{"formula": "Pb₅S₄Se", "sg": "C2/m", "case": "-1.5% biaxial strain parallel to (001)", "xc": "GGA-PBE", "atomic volume [Å³/atom]": 27.0}
{"formula": "Ti₃ZrO₈", "sg": "P-4m2", "case": "under uniaxial strain of -1.5% in the [001] direction", "xc": "PET-MAD-S 1.6 (machine-learned potential)", "atomic volume [Å³/atom]": 12.0}
{"formula": "Ga2TeS", "sg": "Fmmm", "xc": "GGA-PBEsol", "atomic volume [Å³/atom]": 23.7}
{"formula": "SnS2", "sg": "Fd-3m", "case": "-0.5% biaxial strain in the (001) plane", "xc": "CHGNet 0.3.0 (machine-learned potential)", "atomic volume [Å³/atom]": 24.8}
{"formula": "wurtzite MgO", "case": "pressure: 4.5 GPa", "xc": "PBEsol+D3", "atomic volume [Å³/atom]": 10.7, "measured": "MgO (Fm-3m) at ambient pressure: volume = 9.34 Å³/atom (296 K, diffraction)"}
{"formula": "Ga₂Zn₄O₇", "sg": "P6₃/mmc", "case": "under uniaxial strain of -0.75% in the [11-20] direction", "xc": "GGA-PBEsol", "atomic volume [Å³/atom]": 11.2}
{"formula": "quartz (SiO₂)", "sg": "P3₂21", "case": "+1.2% biaxial strain parallel to (0001)", "xc": "GGA-PBE", "atomic volume [Å³/atom]": 13.7, "measured": "unstrained SiO2 (P3121): volume = 12.56 Å³/atom (diffraction)"}
{"formula": "AgMgN", "sg": "Pnma", "case": "under uniaxial strain of -1.6% in the [100] direction", "xc": "PET-MAD-S 1.6 (machine-learned potential)", "atomic volume [Å³/atom]": 13.2}
{"formula": "ZrGe₃O₈", "sg": "C222", "xc": "GGA-PBE", "atomic volume [Å³/atom]": 12.0}
{"formula": "MoPtS3Se", "sg": "Pm", "xc": "r2SCAN+D3(BJ)", "atomic volume [Å³/atom]": 19.0}
{"formula": "LuLaN₂", "sg": "P4/mmm", "xc": "MACE-MPA-0 (machine-learned potential)", "atomic volume [Å³/atom]": 16.2}
{"formula": "Al₂PAs", "sg": "P-4m2", "xc": "GGA-PBEsol", "atomic volume [Å³/atom]": 21.9}
{"formula": "zinc-blende GaSb", "xc": "PBE+SOC", "atomic volume [Å³/atom]": 30.6}
{"formula": "WVO₅", "sg": "Pmm2", "case": "+4.5% biaxial strain parallel to (001)", "xc": "GGA-PBE", "atomic volume [Å³/atom]": 14.0}
{"formula": "Al₃InP₄", "sg": "Amm2", "xc": "PET-OMat-S+D3(BJ) (machine-learned potential)", "atomic volume [Å³/atom]": 21.5}
{"formula": "SnGaMn₆", "sg": "P-6m2", "xc": "GGA-PBEsol", "atomic volume [Å³/atom]": 12.4}
{"formula": "MoSi2-type AlAu₂", "xc": "GGA-PBEsol", "atomic volume [Å³/atom]": 16.1}
{"formula": "ZrHfSSe₃", "sg": "P3m1", "xc": "PET-OMAD-S+D3(BJ) (machine-learned potential)", "atomic volume [Å³/atom]": 22.0}
{"formula": "NbSiC₂", "sg": "P-4m2", "xc": "SevenNet-l3i5 (machine-learned potential)", "atomic volume [Å³/atom]": 12.4}
{"formula": "AuCNS", "sg": "P63mc", "xc": "GGA-PBEsol", "atomic volume [Å³/atom]": 20.6}
{"formula": "WRb₂Cl₆", "sg": "Fm-3m", "xc": "r2SCAN meta-GGA", "atomic volume [Å³/atom]": 27.4, "measured": "volume = 27.42 Å³/atom (293 K, diffraction)"}
{"formula": "HfO2", "sg": "P42/nmc", "case": "+1.5% biaxial strain in the (001) plane", "xc": "GGA-PBE", "atomic volume [Å³/atom]": 11.6, "measured": "unstrained HfO2 (P21/c): volume = 11.53 Å³/atom (diffraction)"}
{"formula": "TiHfN₂", "sg": "P4/mmm", "case": "pressure: 2 GPa", "xc": "PET-OMat-S (machine-learned potential)", "atomic volume [Å³/atom]": 10.7}
{"formula": "AgRuTaTi", "sg": "F-43m", "case": "pressure: 2 GPa", "xc": "optB86b-vdW", "atomic volume [Å³/atom]": 16.0}